Simulation summary

| compound | symmetry | case | functional | remark | result | experiment |
|---|---|---|---|---|---|---|
| tetragonal Co2RuSi2 | I4/mmm | -1% (001) biaxial strain | r²SCAN | - | calculated band gap 0.00 eV | - |
| rhombohedral Cu3NbSe3Te | R3m | - | r2SCAN+D3(BJ)-ATM | - | static dielectric constant 8.0 | - |
| CaCd3Zn | I4mm | - | LAK | doubtful: it includes the strain energy of another functional's geometry | formation energy -0.13 eV per atom | - |
| cubic Ba2GaNbO6 | Fm-3m | - | PET-OMAD-S (machine-learned potential) | - | bulk modulus 158 GPa | - |
| Ga4PNAs2 | Pm | - | MACE-MPA-0 (machine-learned potential) | - | volume 19.7 Å³ per atom | - |
| tetragonal Pt5InP | P4/mmm | - | DFT-LDA | without LO-TO splitting | highest zone-center phonon 364 cm⁻¹ | - |
| tetragonal CaAl2Se4 | I-4 | - | SOGGA | doubtful: it relaxed to a cell whose proportions differ from the given one's by over 8% | formation energy -1.08 eV per atom | - |
| SrAg2GaSn | I4mm | - | HSE | - | density of states within about 0.2 eV of the Fermi level 0.362 states/eV per atom | - |
| orthorhombic Ni3V2O8 | Cmce | - | DD-r2SCANH | - | magnetic moment 0.46 μB per atom | - |
| rhombohedral MgIn2SnO6 | R3 | ε_[1-100] = +1%, uniaxial | r²SCAN | without LO-TO splitting | highest zone-center phonon 632 cm⁻¹ | - |
| orthorhombic GeS | Pnma | -1.6% uniaxial strain along [001] | DFT-LDA | doubtful: it relaxed to a cell whose proportions differ from the given one's by over 8% | calculated smallest direct gap 0.982 eV | unstrained GeS (Pnma): smallest direct gap 1.7 eV (single crystal, 20 K, photoreflectance) |
| CsKIn2O2 | Cm | +3.6% shear strain between [001] and [010] | HISS | - | calculated smallest direct gap 2.088 eV; energy relative to the unstrained cell 1.768 meV/atom; shear stress 0.605 GPa | - |
| tetragonal LiFeI4 | I-4 | - | GGA-PBEsol | - | longitudinal speed of sound in a polycrystal 1.697 km/s; transverse speed of sound in a polycrystal 0.935 km/s; elastic Debye temperature 93.36 K | - |
| Mg4SeTe3 | R3m | -0.8% biaxial strain in the (0001) plane | r²SCAN | - | strain normal to the (0001) plane 0.612 % | - |
| trigonal CaIrRhO6 | P312 | - | PBEsol+SOC | doubtful | magnetic moment 0.08 μB per atom | - |
| orthorhombic Ge2Si | Imm2 | ε_[001] = -4.5%, uniaxial | GGA-PBEsol | - | longest distance from Ge to its first shell of neighbours 2.441 Å; mean transverse strain 1.378 % | - |
| monoclinic Mg3PBr3 | Pm | - | SCAN | - | volume 29.3 Å³ per atom | - |
| rhombohedral RaSrBr4 | R-3m | - | TASK | - | electron effective mass 0.74 electron masses | - |
| triclinic Ag2GaBSeS3 | P1 | - | HSE | - | formation energy -0.45 eV per atom | - |
| tetragonal KRbMg2Sb2 | P4mm | - | r²SCAN | - | volume 33.1 Å³ per atom | - |
| rhombohedral HfCoNiSi3 | R3m | +1% (0001) biaxial strain | r²SCAN | without LO-TO splitting | highest zone-center phonon 341 cm⁻¹ | - |
| beta1-Cu3Al | - | ε_[111] = +1.5%, uniaxial | PET-OMat-S (machine-learned potential) | - | lowest optical phonon at the zone centre (negative if imaginary) 143.7 cm⁻¹ | - |
| LaSc3 | P-6m2 | - | GGA-PBEsol | - | bulk modulus 47 GPa | - |
| orthorhombic Ca2CuO3 | Immm | - | r²SCAN | - | elastic Debye temperature 584.2 K | Debye temperature 513 K (polycrystal, calorimetric, heat capacity fit) |